DFT results

[r²SCAN] D03 Fe3Ga (space group Fm-3m), at 4 GPa: cell length a = 5.750 angstrom, density = 8.289 g/cm^3, mean nearest-neighbour (NN) spacing = 2.490 angstrom, minimum distance from Ga to its nearest neighbors = 2.490 angstrom, maximum distance from Ga to its first-shell neighbors = 2.490 angstrom, relative volume change = -2.259 %; vs experiment: Fe3Ga (Fm-3m) at ambient pressure: a = 5.812 Å
[r²SCAN] ordered Hf2In0.5Ga0.5O (space group P-6m2): E_form = -1.4 eV atom⁻¹
[LDA] half-Heusler TaIrSn: E_form = -0.5 eV atom⁻¹
[r²SCAN] CsAlBiH (space group P3m1): CBM effective mass = 0.08 mₑ
[MS-PBEl] CaGaSiN (space group P4/nmm): mean density of states in a window of roughly ±0.2 eV centred on E_F = 0.159 states/eV per atom
[LDA] Mg3AlGaSe6 (space group R3m): computed energy band gap = 0.0 eV
[PET-OMAD-S (machine-learned potential)] Y2IrIn (space group P4/mmm): lowest Γ-point phonon frequency excluding acoustic modes (imaginary reported as negative) = 80.74 cm^-1
[AM05] MgIn2Te4 (space group I-42m): computed energy band gap = 0.8 eV
[HSE06] ordered In0.5Al0.5 (space group C2/m) (remark: doubtful: it relaxed to a cell whose proportions differ from the given one's by over 8%): mean density of states in a window of roughly ±0.2 eV centred on E_F = 0.339 states/eV per atom, mean Fermi velocity ⟨v_F⟩ = 15.79 10⁵ m/s
[r²SCAN+D3(BJ)-ATM] YSeO3F (space group P21/m), -0.75% uniaxial strain along [100] (remark: without LO-TO splitting): top zone-centre optical mode = 868 cm^-1
[SevenNet-l3i5 (machine-learned potential)] MgHfCoGa (space group F-43m), on the lattice of MgHfRhGa: lowest Γ-point phonon frequency excluding acoustic modes (imaginary reported as negative) = -45.71 cm^-1
[LAK] CuInSn (space group P42/mmc): mean density of states in a window of roughly ±0.4 eV centred on E_F = 0.300 states/eV per atom
[r²SCAN] LiYLuF7 (space group Amm2): density = 4.082 g/cm^3, mean nearest-neighbour (NN) spacing = 2.120 angstrom, cell length a = 4.250 angstrom, unit-cell edge length b = 6.890 angstrom, c = 11.22 angstrom, mean Li-site bond distance (CN = 10) = 2.949 angstrom
[PET-OMat-S (machine-learned potential)] ordered Ga0.8Al0.2P0.4As0.6 (space group R3m): c44 = 36.80 GPa, ν (Hill average) = 0.240, hardness (Vickers, empirical estimate) = 6.292 GPa, polycrystalline longitudinal sound velocity = 5.284 km/s, polycrystalline shear wave velocity = 3.091 km/s, θ_D from elastic constants = 361.1 K
[r²SCAN] Ru2Al2Ge (space group P-3m1), on the lattice of Co2Al2Ge: mean nearest-neighbour (NN) spacing = 2.376 angstrom, mean Ru-site bond distance (CN = 11) = 2.523 angstrom
[r²SCAN+D3(BJ)] TiF (space group R-3m), +1% biaxial strain in the (0001) plane (remark: without LO-TO splitting): top zone-centre optical mode = 533 cm^-1